DFT results

According to PET-OMat-S (machine-learned potential), Hf₂BiN [P6₃/mmc, #194] (remark: doubtful: it relaxed to a cell whose proportions differ from the given one's by over 8%) has a cell volume per atom of 17.8 Å³/atom.

According to PET-OMAD-S (machine-learned potential), B₂Al₄AsSb₅ [P3m1, #156] (+2.25% [0001]/[1-100] shear strain) has a total energy per atom referenced to zero strain of 0.988 meV atom⁻¹ and a shearing stress of 0.588 GPa.

According to r²SCAN, B-tantala ((001)-plane biaxial strain: -0.5%) (remark: without LO-TO splitting) has an ω_max(Γ) of 962 cm^-1.

According to r²SCAN, Mo₂Sn₃Pb [Fmm2, #42] has a density of states N(E) averaged over approximately EF ± 0.2 eV of 0.445 states/eV per atom.

At the HSE06 level, yttrium scandate (YScO₃) [Pnma, #62] (remark: doubtful: it includes the strain energy of another functional's geometry) shows a formation enthalpy of -3.77 eV per atom.

At the MACE-MPA-0 (machine-learned potential) level, CaCu₄As₂ [R-3m, #166] shows a formation enthalpy of -0.35 eV per atom.

According to MACE-MPA-0 (machine-learned potential), Y₃PtNi₂ [P4/mmm, #123] has a lowest zone-centre optic mode frequency (negative when imaginary) of 47.74 cm^-1.

According to SCAN+rVV10, Ti5Zr [P-62m] has a density of states N(E) averaged over approximately EF ± 0.2 eV of 1.040 states/eV per atom.

At the HSE06 level, magnesium telluride (MgTe) [F-43m, #216] (+1.2% axial strain in the [110] direction) shows a calculated electronic band gap of 3.22 eV. In the lab, unstrained MgTe (F-43m) shows a band gap of 3.6 eV.

At the optB88-vdW level, Ba2Br5 [Ibam] shows a formation enthalpy of -2.31 eV per atom.

According to PET-OMAD-S (machine-learned potential), Ga3B2Bi5 [I-4m2] has an elastic stiffness coefficient c44 of 28.38 GPa, a VRH Poisson's ratio of 0.312, a longitudinal wave velocity of the polycrystalline aggregate of 3.207 km s⁻¹, a S-wave velocity of the polycrystalline material of 1.678 km s⁻¹ and a Debye temperature ΘD from the average sound velocity of 186.7 K.

According to PBEsol, SrNbO3 [R-3c] has a formation enthalpy of -2.93 eV per atom.